1. Zn₃Ni₂Hf₂ in C2/m, no. 12: PBEsol density of states within about 0.2 eV of the Fermi energy 0.563 states/eV per atom
2. Bi₂In in P6/mmm, no. 191, ε = +1.6% along [1-100], all other strain components zero: rev-vdW-DF2 density of states within about 0.2 eV of the Fermi energy 0.527 states/eV per atom
3. ZrCuF6 in Fm-3m, on the lattice of ZrAuF6: MVS (remark: doubtful: the average over energy may be far from the value at the Fermi level itself, and can even change the other way) density of states within about 0.2 eV of the Fermi energy 0.570 states/eV per atom
4. Sb2InSn in P4/mmm: PBEsol (remark: doubtful: the k-mesh, or the interpolation on it, may be too coarse) density of states within about 0.2 eV of the Fermi energy 0.533 states/eV per atom, average electron speed at the Fermi level 8.273 10⁵ m/s
5. Zr₃C₂ in P4/mbm, no. 127, with the lattice vectors of Zr₃B₂: LDA density of states within about 0.2 eV of the Fermi energy 0.724 states/eV per atom
6. Ru₃PtZr₂Si₄ in P-4m2, no. 115: r2SCAN density of states within about 0.2 eV of the Fermi energy 0.555 states/eV per atom
7. GaTi₇N₂ in Fm-3m, no. 225: PBEsol density of states within about 0.2 eV of the Fermi energy 0.998 states/eV per atom, isotropic shear modulus μ (Hill approximation) 78.93 GPa, aggregate Young's modulus Y (VRH) 205.9 GPa, single-crystal elastic constant C11 294.1 GPa, single-crystal elastic constant C12 116.2 GPa, single-crystal elastic constant C44 72.87 GPa
8. MoFeIr2 in Pmmm: PBEsol (remark: not the ground state) density of states within about 0.2 eV of the Fermi energy 0.777 states/eV per atom, average electron speed at the Fermi level 4.172 10⁵ m/s, spin polarization ratio near the Fermi energy 3.50 %, isotropic shear modulus μ (Hill approximation) 165.1 GPa, aggregate Young's modulus Y (VRH) 419.2 GPa, maximum atom-resolved spin moment 2.370 μ_B
9. α-WB in I4₁/amd, no. 141, ε = +4.5% along [100], all other strain components zero: r2SCAN+rVV10 density of states within about 0.2 eV of the Fermi energy 0.300 states/eV per atom, strain energy 34.53 meV atom⁻¹, uniaxial stress σ (positive in tension) 22.79 GPa
10. Mg2Co2Si in P4/mbm: TASK density of states within about 0.2 eV of the Fermi energy 0.623 states/eV per atom
11. CuTa₉ in Cmmm, no. 65, under 3 GPa: BLYP density of states within about 0.2 eV of the Fermi energy 1.196 states/eV per atom
12. CaPt2As in I-42d, on the lattice of BaPt2As: HSE06 density of states within about 0.2 eV of the Fermi energy 0.256 states/eV per atom
13. Au₂U in Cmcm, no. 63: HSE06 density of states within about 0.2 eV of the Fermi energy 0.465 states/eV per atom, spin polarization ratio near the Fermi energy 16.40 %, maximum atom-resolved spin moment 2.746 μ_B [lab value: Au2U (P6/mmm): ordered moment 1 μB (for U, 2 K, magnetometry and neutron diffraction)]
14. PdAu3Ga6 in P3m1, at 12 GPa: LDA density of states within about 0.2 eV of the Fermi energy 0.279 states/eV per atom
15. Ni2B in I4/mcm, +1% uniaxial strain along [001]: TPSS density of states within about 0.2 eV of the Fermi energy 0.593 states/eV per atom
16. La3In4Ge2 in C2/m, -1.5% biaxial strain in the (001) plane: HSE06 density of states within about 0.2 eV of the Fermi energy 0.295 states/eV per atom, strain energy 6.602 meV atom⁻¹, mean in-plane stress σ_∥ (positive = tensile) -2.659 GPa
17. Ga₂Co₃Ni₃ in Pmmm, no. 47: PBEsol density of states within about 0.2 eV of the Fermi energy 1.093 states/eV per atom, spin polarization ratio near the Fermi energy -71.01 %, maximum atom-resolved spin moment 1.466 μ_B
18. PtCu3 in Pm-3m: HSE06 density of states within about 0.2 eV of the Fermi energy 0.257 states/eV per atom
19. GdH₃ in P6₃/mmc, no. 194: PBEsol density of states within about 0.2 eV of the Fermi energy 0.039 states/eV per atom, spin polarization ratio near the Fermi energy 32.35 %, maximum atom-resolved spin moment 6.799 μ_B
20. Al₃PdRh₂Hf₃ in P-62m, no. 189: SCAN density of states within about 0.2 eV of the Fermi energy 0.454 states/eV per atom
21. Sn2PtTe6 in P-3m1: HSE06 density of states within about 0.2 eV of the Fermi energy 0.225 states/eV per atom
22. WMo2ReS8, sheet, -2% uniaxial strain along a shortest lattice vector: r2SCAN density of states within about 0.2 eV of the Fermi energy 0.423 states/eV per atom, strain energy 4.111 meV atom⁻¹, σ_2D (uniaxial, tensile positive) -1.869 N/m
23. VHgF₆ in R-3, no. 148: PBEsol density of states within about 0.2 eV of the Fermi energy 0.746 states/eV per atom, spin polarization ratio near the Fermi energy 99.98 %, maximum atom-resolved spin moment 0.902 μ_B
24. Ga₂AlHf in P4/mmm, no. 123: LDA density of states within about 0.2 eV of the Fermi energy 0.424 states/eV per atom, average electron speed at the Fermi level 7.735 10⁵ m/s